a dielectric-dependent hybrid + SOC predicts that the junction between BaxSr1−xTiO3 (x = 0.5) and AgTaxNb1−xO3 (x = 0.5), pseudomorphic on KTaO3(001) (remark: this method failed a lab check: barrier for electrons) has a CBO (second layer − the first layer) of -0.161 eV.
r²SCAN+rVV10 with HSE06 band edges predicts that columbite-type CaNb2O6(100)/cubic AlAs(110) has a VBO (film − the substrate) of -1.52 eV and a CBO (film − the substrate) of 1.79 eV.
r²SCAN+rVV10 gives SrPd2P2 (space group I4/mmm) a volume per atom of 17.4 Å³/atom. Experimentally, SrPd2P2 (I4/mmm) has a volume of 17.48 Å³/atom (diffraction).
r²SCAN+rVV10 gives I4/mmm Ba3In2O6(001) on Pm-3m BaSnO3(100) a work of separation (WoS) of 2.94 J/m^2, a shortest interatomic distance across the interface of 2.04 Å and an interface dipole of -1.26 eV.
r²SCAN+rVV10 with HSE06 band edges predicts that tetragonal NbP(101) on orthorhombic TaVO5(010) (remark: this method failed a lab check: a barrier's change between two metals on one substrate) has an n-type Schottky barrier of 0.0181 eV and a p-type Schottky barrier of 3.48 eV.
r²SCAN+rVV10 gives the face-centered cubic Au(111)/hexagonal perovskite Ba5Nb4O15(0001) interface (remark: this method failed a lab check: work of separation) a work of separation (WoS) of 0.568 J/m^2.
r²SCAN+rVV10 with HSE06 band edges gives face-centered cubic Pd(100) on cubic BaSnO3(100) (remark: this method failed a lab check: a barrier's change between two metals on one substrate) an n-type Schottky barrier of 0.338 eV and a p-type Schottky barrier of 2.25 eV.
r²SCAN+rVV10 gives the orthorhombic NiGe(001)/monoclinic Sc2Si2O7(010) interface (remark: this method failed a lab check: work of separation) a work of separation (WoS) of 1.03 J/m^2.